## Ag6BiPS6 (R3)
PET-OMAD-S (machine-learned potential) results
formation enthalpy: -0.12 eV per atom

## CsIBr6 (R-3)
GGA-PBEsol results
remark: doubtful: two programs disagree under PBEsol
index of refraction n for 193 nm light: 2.022
optical extinction coefficient at a wavelength of 193 nm: 0.122

## Bi2TeO6 (Cmce)
r²SCAN results
V/N: 13.4 Å³ per atom

## Fe2BiSbO8 (Immm)
HLE17 results
largest on-site spin moment: 4.039 μ_B

## La2Y2Ge2O (I4/mmm)
GGA-PBEsol results
lowest optical-branch frequency at the BZ center (negative for an imaginary mode): 78.11 cm^-1

## rock-salt LaN (Fm-3m), at 6 GPa
revTPSS results
V/N: 17.7 Å³ per atom
experimental value: LaN (Fm-3m) at ambient pressure: volume 18.30 Å³/atom (diffraction)

## Zr3ReAl3Si2 (P-62m), +1% uniaxial strain along [0001]
vdW-DF3-opt2 results
near-Fermi-level density of states (DOS, window half-width ≈ 0.2 eV): 0.560 states/eV per atom

## C7H7Cl2CuN7 (P-1), at 1.5 GPa
HSE06+D3(BJ) results
magnetic moment: 0.04 μB per atom

## CdAs2 (I4122), +1.6% biaxial strain in the (100) plane
HSE results
calculated electronic band gap: 0.77 eV
experimental value: unstrained CdAs2 (I4122): band gap 1.0 eV (298 K)

## InGa3Al3Sb7 (R3m)
r²SCAN results
formation enthalpy: -0.24 eV per atom

## C8H26Al2N4 (P-1), at 1.5 GPa
rVV10 results
V/N: 7.5 Å³ per atom

## KFeSe2 (C2/c)
r²SCAN results
a-axis length: 7.344 angstrom
b lattice parameter: 11.77 angstrom
unit-cell edge length c: 5.658 angstrom
theoretical density: 3.749 g/cm3
average nearest-neighbor distance: 2.621 angstrom
conventional-cell β: 113.6 deg

## W2Ir3Co3 (P-6m2), +1.5% biaxial strain in the (11-20) plane
PET-OMat-S (machine-learned potential) results
strain energy per atom: 10.72 meV/atom
half-trace of the in-plane stress tensor (compression negative): 8.403 GPa

## V2SSe3 (Pmn21), +3% biaxial strain in the (001) plane, other dimensions held
rev-vdW-DF2 results
magnetic moment: 0.23 μB per atom

## NdMgPO (R-3m)
BEEF-vdW results
magnetic moment: 0.75 μB per atom

## TiTa (Pmmn), on the lattice of TiMo
r²SCAN results
incompressibility: 204 GPa